DFT results

## WMo2AlN4 (space group Cm)
PET-OMAD-S (machine-learned potential) results
remark: doubtful: it relaxed to a cell whose proportions differ from the given one's by over 8%
volume: 11.7 Å³/atom

## Zn2SeTe (space group P3m1, #156), I_Te defect, site fraction 1/9
PBEsol results
lattice constant a: 4.161 Å
lattice constant c: 6.797 Å
mean distance from the doped site to its 4 nearest neighbours: 2.809 Å
change in volume per atom: 1.480 %

## Si11PC4 (space group Imm2)
PBE results
lattice constant a: 6.837 Å
lattice constant b: 7.021 Å
lattice constant c: 9.943 Å

## RuNbO4 (space group Cmmm, #65), Cl_O defect (next to 2 Nb and 1 Ru), site fraction 1/16
PBEsol results
substitution energy: 2.16 eV

## CrTaO4 (space group Cmmm, #65)
PBE results
shear modulus (Hill average): 102.1 GPa
Young's modulus (Hill average): 264.1 GPa
largest spin moment on one atom: 2.784 μB
Poisson's ratio (Hill average): 0.293
longitudinal speed of sound in a polycrystal: 6.864 km/s
transverse speed of sound in a polycrystal: 3.711 km/s
lab value: CrTaO4 (alloy, P42/mnm): shear modulus = 107 GPa, Young's modulus = 268 GPa

## MnFeNi (space group I4mm, #107), (110) slab, 6.9 Å thick film
PBEsol results
remark: doubtful: the cells may be in different spin or electronic states, so their differences needn't come from the stated change
work function: 4.52 eV

## SnSb2Te4, sheet
HSE06@PBE results
electron affinity: 4.17 eV

## GeSi7 (space group P-43m), neutral Si-on-Ge antisite, 32-atom cell
HSE06@PBE results
calculated widest gap near the Fermi level: 1.051 eV
calculated gap between filled and empty levels: 1.051 eV

## CdZn2O3 (space group R3), P substituting for O (site 2 of 4), 1 in 12
PBE0 results
calculated widest gap near the Fermi level: 0.457 eV
calculated gap between filled and empty levels: 0.000 eV
net spin moment of the cell: 1 μB
largest spin moment on one atom: 0.298 μB

## cubic SrF2 (space group Fm-3m), (111) surface, 16.9 Å film
HSE06@PBE results
calculated smallest direct gap: 8.436 eV

## Mg2CdZnO4 (space group R3m, #160), Bi_Cd defect, site fraction 1/4
LDA results
calculated widest gap near the Fermi level: 1.345 eV
calculated gap between filled and empty levels: 0.000 eV

## ZrTiSi2 (space group P2_1/m, #11), biaxially strained by +1% in the ordered crystal's own (100) plane
PBE results
density of states within about 0.4 eV of the Fermi level: 0.401 states/eV per atom

## ZrPt3SeS7, two-dimensional structure
r²SCAN results
mean distance to the nearest neighbour: 2.410 Å
height between the outermost atoms: 2.990 Å
lattice constant a: 7.085 Å
lattice constant b: 12.27 Å
mean distance from Pt to its 6 nearest neighbours: 2.418 Å
mean distance from Zr to its 6 nearest neighbours: 2.599 Å

## InAs, thin film exposing the (10-10) face, roughly 8 Å in thickness, outermost As sites occupied by Sb
HSE06@PBE results
ionization energy: 4.52 eV

## MnPd (space group Pm-3m, #221), neutral Vac_Mn defect, 32-atom cell, Mn-rich growth conditions
LDA results
formation energy: 0.51 eV

## PtNiSi2 (space group Pmn2_1, #31), (100) slab, 3.5 Å thick film
PBEsol results
work function: 5.00 eV